First-principles data

Task: estimate the SG4 result for V4ZnC2S (P-6m2).
Answer: ΔHf -0.64 eV/atom

As measured, unstrained Ag3O4P (P-43n) has a volume of 13.68 Å³/atom (diffraction).
Q: What does PET-OMAD-S (machine-learned potential) give for Ag3O4P (P-3m1) (uniaxial strain ∥ [11-20]: +1%)?
A: The volume per atom is 13.5 Å³/atom.

Task: estimate the hybrid DFT (HSE06) result for LaLiSTe (R-3m) (+0.75% (10-10) biaxial strain) (remark: without LO-TO splitting).
Answer: top zone-centre optical mode 309 cm⁻¹

Task: estimate the DFT (LDA) result for Al2Bi3GaH3Rb3 (R3).
Answer: volume per atom 25.9 Å³/atom

Q: What does Hartree-Fock give for Cd2Hg2ZnSe5 (R3m)?
A: The volume per atom is 30.1 Å³/atom.

Q: What does MACE-MPA-0 (machine-learned potential) give for SrPdP (P-6m2)?
A: The VRH shear modulus G is 34.54 GPa, the E_Hill is 89.94 GPa, the elastic stiffness constant C11 is 146.4 GPa, the elastic stiffness constant C12 is 80.48 GPa, the elastic stiffness constant C13 is 38.96 GPa and the elastic stiffness constant C33 is 100.2 GPa.

Q: What does MACE-MPA-0 (machine-learned potential) give for SrPbCdO2ICl (Cm)?
A: The lowest zone-center optical phonon frequency (negative if imaginary) is 51.39 cm⁻¹.

Task: estimate the WC result for SrCaAu2Ga2 (P-3m1).
Answer: ΔHf -0.71 eV/atom

Task: estimate the HSE12s result for AlTaTi (P4/nmm) (fixed MgTiTa cell).
Answer: DOS within ~0.2 eV of EF 0.889 states/eV per atom

Task: estimate the optB86b-vdW result for Mg2Pb2SnS5 (R3m) (remark: doubtful: it includes the strain energy of another functional's geometry).
Answer: ΔHf -0.98 eV/atom

Task: estimate the DFT (PBEsol) result for AgPd2Zn (Fm-3m).
Answer: calculated band gap Eg 0.00 eV

Task: estimate the HSEsol result for Co4AgRuAl4 (P2/m) (remark: doubtful).
Answer: volume per atom 13.3 Å³/atom